Computed values

formula & space group & system & method & remark & result & measured \\
\hline
KAgCl$_3$ & C2/c & - & GGA-PBEsol & - & lowest q = 0 optical phonon frequency ν$_{opt}$ (minus sign if imaginary) 42.66 1/cm; n at 589 nm 1.416; absorption index k at 589 nm 0.680; n at 193 nm 2.027; absorption index k at 193 nm 0.454 & - \\
Mn2Mo3Pt2Ni3 & P4/mmm & +2% biaxial strain in the (110) plane & r2SCAN meta-GGA & doubtful: the cells may be in different spin or electronic states, so their differences needn't come from the stated change & magnetization M 0.8 Bohr magnetons per atom & - \\
Ga$_3$AlTeSeS$_2$ & P1 & P1 order with 50% unlike pairs & HSE12s & doubtful: it includes the strain energy of another functional's geometry & configurational energy (Cm ordering taken as zero) 11.92 meV/atom & - \\
Ag$_2$ScAlO$_4$ & R$\bar{3}$m & - & MS-B86bl & doubtful & directionally averaged hole effective mass (harmonic mean) 1.083 m_e & - \\
In$_4$B$_2$N$_5$As & P3m1 & - & r2SCAN meta-GGA & - & electronic DOS in a window of about ±0.4 eV centered on the Fermi energy 0.166 states/eV per atom & - \\
Pt3CuAl4 & Pmmm & - & DFT-LDA & doubtful: it includes the strain energy of another functional's geometry & ΔE$_f$ -0.8 eV/atom & - \\
GeTi$_3$O$_8$ & P2/m & - & GLLB-SC & - & calculated energy band gap 3.6 eV & - \\
CSe$_2$ & Pa$\bar{3}$ & - & rVV10 & - & ΔE (vs. Cmce phase) 819.1 meV/atom & - \\
Zr$_2$Ti$_2$Ru$_3$N$_7$ & R3m & under biaxial strain of -1.5% in the (0001) plane, other dimensions fixed & r2SCAN meta-GGA & - & calculated energy band gap 0.0 eV & - \\
K$_4$CuAgSbBi & Cm & uniaxial [001] strain of +1% & GW (G0W0 from r2SCAN) & - & calculated energy band gap 1.7 eV & - \\
Hf$_5$P$_4$ & I4/m & - & r2SCAN meta-GGA & - & ΔE$_f$ -1.1 eV/atom & - \\
Ni$_3$AuCu$_2$Sn$_2$ & Amm2 & uniaxial [001] strain of +1% & r2SCAN meta-GGA & - & lattice constant a 4.276 Å; cell length b 5.608 Å; c lattice constant 9.460 Å; density 10.80 g/cm³; nearest-neighbor distance averaged over all atoms 2.588 Å; shortest Cu nearest-neighbour distance 2.510 Å & - \\
MnFe$_3$Si$_4$ & R3 & - & v2-sregTM & - & magnetization M 0.1 Bohr magnetons per atom & - \\
Ca2Ga6SiGe & Amm2 & - & HSE06 hybrid DFT & - & electronic DOS in a window of about ±0.2 eV centered on the Fermi energy 0.202 states/eV per atom & - \\
Sn$_3$O$_4$ & P2$_1$/c & - & rev-vdW-DF2 & - & calculated energy band gap 2.0 eV & Sn3O4 (P21/c): band gap = 2.61 eV (nanostructure, diffuse reflectance) \\
C$_4$H$_9$NO$_2$Se & P$\bar{1}$ & - & rVV10 & doubtful: the cell isn't fully relaxed & directionally averaged hole effective mass (harmonic mean) 2.408 m_e & - \\
NbCo & R$\bar{3}$m & - & GGA-PBEsol & - & mean atomic volume 14 Å³/atom & - \\
NaGeBiTe$_3$ & P3m1 & uniaxial [0001] strain of +2% & HSE06 hybrid DFT & - & lattice constant a 4.338 Å; c lattice constant 11.48 Å; density 6.097 g/cm³; nearest-neighbor distance averaged over all atoms 3.072 Å; shortest Ge nearest-neighbour distance 2.898 Å; first-shell Ge bond distance (max.) 3.209 Å & - \\
TaReTe4 & Amm2 & - & TASK & - & R at 589 nm 37.91 %; n at 589 nm 3.976; absorption index k at 589 nm 0.924; n at 193 nm 1.702; absorption index k at 193 nm 2.196 & - \\
K$_2$NiCl$_4$ & I4/mmm & - & AM05 & doubtful & ΔE$_f$ -1.4 eV/atom & - \\
TiAl7 & Fm-3m & - & WC & - & mean atomic volume 16 Å³/atom & - \\
D022 VPt$_3$ & I4/mmm & - & GGA-PBEsol & - & ΔE$_f$ -0.5 eV/atom & formation enthalpy = -110 kJ/mol, or -0.284 eV/atom (direct synthesis calorimetry at 1473 K) \\
Pd3S & Cmcm & +1% biaxial strain in the (010) plane & r2SCAN meta-GGA & - & mean atomic volume 16 Å³/atom & - \\
C14H8S2 & P21/c & - & GW (G0W0 from PBEsol) & - & calculated energy band gap 4.3 eV & - \\